Computed values

ZrMnNi6 (P4/mmm) was studied in PBEsol, where its formation energy per atom equals -0.25 eV/atom. AlPO4 (Cmcm) was studied in PBEsol, where its compression modulus equals 127 GPa. In experiments on it, the bulk modulus is 118 GPa. Sb2S2Se (R-3m) was studied in HSEsol, where its calculated minimum direct energy gap equals 0.809 eV. In the lab, Sb2S2Se (alloy, Pnma) shows a band gap of 1.42 eV (film, optical transmission). Within rVV10, C6H8N10O10 (P-1) (-0.5% biaxial strain in the (001) plane) (remark: doubtful) is found to have an orientationally averaged effective hole mass (harmonic average) of 2.650 m_0. Within r²SCAN, Cd2SnS2Te (P3m1) is found to have a volumetric mass density of 6.122 g/cc, an average distance from each atom to its closest neighbor of 2.823 angstrom, a unit-cell edge length a of 4.092 angstrom, a unit-cell edge length c of 10.01 angstrom and a mean distance between the cadmium site and the 6 closest atoms of 2.846 angstrom. Within HSE06, CdBe4SSe4 (R3m) is found to have a calculated E_g of 2.16 eV. bismuth selenide (R-3) was studied in PBEsol, where its formation energy per atom equals -0.32 eV/atom. In the lab, Bi2Se3 (R-3m) shows a formation enthalpy of -139.95 kJ/mol. Within LDA, Ag2BaNb2O7 (I4/mmm) is found to have an orientationally averaged effective hole mass (harmonic average) of 1.544 m_0. Within HSE06, CaBiAsO6 (P312) is found to have a volumetric mass density of 5.905 g/cc, an average distance from each atom to its closest neighbor of 1.935 angstrom, a unit-cell edge length a of 5.190 angstrom, a unit-cell edge length c of 5.064 angstrom and a mean distance between the bismuth site and the 6 closest atoms of 2.082 angstrom. carbon ditelluride (P42/mnm) was studied in HSE06+D3, where its calculated E_g equals 1.68 eV. Within r²SCAN, Ti3Se5 (C2/c) is found to have a calculated E_g of 0.00 eV. YCuTe2 (C2/m) was studied in PET-OMAD-S (machine-learned potential), where its lowest optical-branch frequency at the BZ center (negative for an imaginary mode) equals 47.55 cm⁻¹. Within MACE-MPA-0 (machine-learned potential), ScAuAg (I4mm) is found to have a lowest optical-branch frequency at the BZ center (negative for an imaginary mode) of 104.1 cm⁻¹. Within r²SCAN+D3(BJ), C10H10AgN2S8 (P-1) is found to have a mean atomic volume of 13.0 A^3/atom. Within r²SCAN, BaCrPO6 (P312) (on the lattice of BaMoPO6) is found to have a compression modulus of 88 GPa. TiCoCu (Cmcm) was studied in mBEEF (remark: doubtful: it includes the strain energy of another functional's geometry), where its formation energy per atom equals -0.26 eV/atom. germanium diselenide (P41212) (+3% shear strain between [100] and [001]) was studied in PBEsol, where its orientationally averaged effective hole mass (harmonic average) equals 0.593 m_0, its optical transition energy (median) equals 3.871 eV, its strain energy equals 1.721 meV/atom and its σ_shear equals 0.704 GPa. FeIr8 (I4/mmm) (+1% biaxial strain in the (001) plane) was studied in HSE06, where its calculated E_g equals 0.00 eV. Within BEEF-vdW, Sr2SiO4 (I4/mmm) (remark: without LO-TO splitting) is found to have a highest optical phonon frequency at Γ of 583 cm⁻¹. LiMn3O6 (C2/m) was studied in r²SCAN (remark: doubtful: two programs disagree under PBEsol), where its maximum local spin moment equals 3.708 μB. Within PBEsol, BaSr2Co3O6 (C2) is found to have a mean atomic volume of 14.7 A^3/atom. Ba6Zn5O15 (R32) was studied in TASK (remark: doubtful: a missing or small moment may come from starting with too little spin, or none), where its DOS near E_F (about ±0.4 eV) equals 1.054 states/eV per atom. Within PET-OMat-S (machine-learned potential), Sc2Ni6B (Fm-3m) is found to have a mean atomic volume of 12.0 A^3/atom. RbICl2 (P63/mmc) was studied in MACE-MPA-0 (machine-learned potential), where its formation energy per atom equals -1.26 eV/atom. When RbICl2 (Pnma) is measured, the formation enthalpy is -491.3 kJ/mol (powder, reaction calorimetry with aqueous silver nitrate).